First-principles data

[LDA] AlCdS2Cl [P2/m]: crystal density = 3.679 g/cc, average nearest-neighbor distance = 2.417 Å, lattice parameter along the a axis = 4.187 Å, lattice constant b = 3.423 Å, c = 7.662 Å, conventional unit-cell parameter β = 100.8 degrees
[GGA-PBEsol] Ni2Si [Pnma]: ΔHf = -0.62 eV atom⁻¹; vs lab value: formation enthalpy = -34.1 kcal/mol (orthorhombic, 298 K)
[GGA-PBE] AlSc3N4 [Cmmm], +1.6% biaxial strain in (001), no Poisson relaxation: computed smallest direct gap = 0.324 eV
[GGA-PBEsol] Sn3HfSe8 [I-42m]: cell volume per atom = 24.9 Å^3/atom
[MACE-MPA-0 (machine-learned potential)] Zn2Ni3Pd3N2 [P4mm]: single-crystal elastic constant C44 = 39.95 GPa
[RPBE] PtSSe, ultrathin sheet: wavenumber of the lowest-lying optical phonon at the Brillouin zone centre (negative if imaginary) = 192.7 cm^-1
[MACE-MPA-0+D3(BJ) (machine-learned potential)] CaLiHGeO4 [P21] (remark: without LO-TO splitting): highest Γ-point phonon frequency = 2097 cm^-1
[LDA] Sn2SSe [Pmn21], pressurized to 1.5 GPa: wavenumber of the lowest-lying optical phonon at the Brillouin zone centre (negative if imaginary) = 39.60 cm^-1
[PBE+U] NiRb3Ge2O7 [C2/c]: lattice parameter along the a axis = 9.457 Å, lattice constant b = 17.00 Å, c = 7.694 Å, conventional unit-cell parameter β = 127.0 degrees
[PBE+D3(BJ)] VReS3Se [P3m1]: N(E) within ~0.2 eV of EF = 0.743 states/eV per atom
[PBE+D3(BJ)] AlB5P6 [P-6m2]: crystal density = 2.144 g/cc, average nearest-neighbor distance = 1.939 Å, lattice parameter along the a axis = 3.358 Å, c = 21.16 Å, mean distance d_avg of the 3 nearest atoms from the P site = 1.939 Å
[GGA-PBEsol] krutaite (CuSe2): ΔHf = -0.11 eV atom⁻¹; vs lab value: CuSe2 (phase not stated): formation enthalpy = -41.2 kJ/mol, or -0.142 eV/atom (298.15 K, mean of calorimetric and electrochemical values)
[r²SCAN] Si: cell volume per atom = 20.1 Å^3/atom; vs lab value: volume = 20.02 Å³/atom (298 K, diffraction)
[GGA-PBE] FeNiB [Amm2], +0.5% uniaxial strain along [001]: longest Fe bond length in the first coordination shell = 2.707 Å, average transverse strain = -0.145 %
[SCAN] SrAu2As2 [P4/nmm] (remark: doubtful: it includes the strain energy of another functional's geometry): ΔHf = -0.66 eV atom⁻¹
[MACE-MPA-0 (machine-learned potential)] Ag3LaBa2O7 [Pmmm]: wavenumber of the lowest-lying optical phonon at the Brillouin zone centre (negative if imaginary) = -70.21 cm^-1
[PBE+U] Fe7Mn2Ca4O17 [P1]: highest spin moment of any atom = 4.290 μ_B
[vdW-DF2] Ag4C2N3F3 [P-62m] (remark: doubtful: it relaxed to a cell whose proportions differ from the given one's by over 8%): ΔHf = 0.21 eV atom⁻¹
[r²SCAN] FeMnY2O6 [P-6m2], pressurized to 4 GPa (remark: not the ground state): magnetic moment = 0.89 Bohr magnetons per atom
[HSE03] Hf2S2SeTe [P3m1]: computed energy band gap = 0.00 eV
[WC] Co3ZrB2 [P6/mmm]: N(E) within ~0.2 eV of EF = 0.519 states/eV per atom
[optB88-vdW] AlSc2N3 [Immm]: cell volume per atom = 10.5 Å^3/atom
[PET-OMat-S (machine-learned potential)] MoSeTe [P3m1] (remark: doubtful: it includes the strain energy of another functional's geometry): ΔHf = -0.26 eV atom⁻¹
[PW91] Ag2AuBr3 [P-3m1] (remark: doubtful): N(E) within ~0.2 eV of EF = 0.038 states/eV per atom